How well do first-principles methods describe KEuP4O12 (P21/c)?

Volume: calculated: r2SCAN meta-GGA 13.57 Å³/atom | experiment: 13.45 Å³/atom (296 K, diffraction)